Calculated properties

compound & space group & system & method & remark & theoretical band gap [eV] & expt. \\
\hline
TaCo2Ti & P4/mmm, #123 & +2.4% [001]/[110] shear strain & PBEsol & - & 0.00 & - \\
Li2SiWO6 & P4/m, #83 & - & AM05 & - & 1.67 & - \\
WSe3 & P-42_1m, #113 & (001) plane strained biaxially by -0.8% & GFN1-xTB (tight binding) & doubtful: it relaxed to a cell whose proportions differ from the given one's by over 8% & 0.48 & - \\
LiH2N & Pccn & - & HSE06@PBE & - & 4.62 & - \\
Al4AsN3 & Cm & - & optB88-vdW & - & 0.00 & - \\
SnPdNi2 & F-43m, #216 & with the lattice vectors of Ni2CuSn & r2SCAN+rVV10 & - & 0.00 & - \\
NbSiC2 & Pm, #6 & - & r2SCAN & - & 0.00 & - \\
NbKO3 & Pm-3m, #221 & - & GW (G0W0 from LDA) & - & 2.58 & - \\
PbGeSiN4 & Pm, #6 & - & PBE & - & 0.52 & - \\
Ga2YLaO6 & R32, #155 & 15 GPa & PBEsol & - & 4.24 & - \\
SnGeO4 & Cmmm & - & GW (G0W0 from LDA) & - & 2.30 & - \\
ordered Hf0.6Zr0.4N & C2/m, #12 & - & AM05 & - & 0.00 & - \\
Li2SbOF5 & P3_1, #144 & (0001) plane strained biaxially by +1.6% & LDA & - & 2.47 & - \\
Nowotny–Juza MgLiAs & - & [001] axis strained uniaxially by +0.75% & HSE06@PBE & - & 1.99 & - \\
Al3As2Sb & P3m1 & - & LDA & - & 0.82 & - \\
YLaO3 & P3m1, #156 & - & GW (G0W0 from PBE) & - & 5.68 & - \\
LiInS2 & Pmmm & - & revPBE & - & 0.38 & LiInS2 (orthorhombic wurtzite-type (beta-NaFeO2 type), Pna21): band gap 3.57 eV (single crystal, 300 K, optical absorption edge) \\
Mo2AlCsO8 & P-3m1, #164 & 1.5 GPa & HSE06@PBE & - & 5.76 & - \\
Ge2SSe3 & C2 & -1% biaxial strain in the (100) plane & r2SCAN & - & 2.01 & - \\
ZnBe3O4 & Pm, #6 & - & GW (G0W0 from PBE) & - & 6.13 & - \\
MnO & R-3m, #166 & (0001) plane strained biaxially by -0.5% & PBEsol & - & 0.91 & unstrained MnO (Fm-3m): band gap 3.6 eV (298 K) \\
CdSc2Te4 & I-4 & -3% uniaxial strain along [001] & r2SCAN & - & 1.75 & - \\
FeNi & R-3m, #166 & (0001) plane strained biaxially by +1% & PBEsol & - & 0.00 & - \\
Al2S3 & Cc, #9 & - & r2SCAN & - & 3.35 & Al2S3 (α, P61): band gap 4.1 eV (300 K) \\
anatase TiO2 & I4_1/amd, #141 & - & PBEsol & - & 2.10 & band gap 3.2 eV (anatase, bulk) \\
CdSnGe2O4 & Cm & on the lattice of MgSnGe2O4 & HSE06@PBE & - & 1.68 & - \\
Ga2AsBr & R3m, #160 & (0001) plane strained biaxially by +1% & PBE0@PBE & doubtful: the step to a band edge, which was taken from another method's bands, may not hold here & 2.19 & - \\
In2YN3 & Immm, #71 & - & PBEsol & - & 0.46 & - \\
Na2TaNbO6 & P4/mmm & -4.5% biaxial strain in the (001) plane & PBE0@PBE & - & 4.44 & - \\
ordered Hf0.5Zr0.5MoN2 & P-6m2, #187 & (0001) plane strained biaxially by +1% & PBE & - & 0.00 & - \\
HfSi5Ge6 & Cm, #8 & - & r2SCAN & - & 0.37 & - \\
Al3PAs2 & Cc, #9 & - & PBE & - & 1.50 & - \\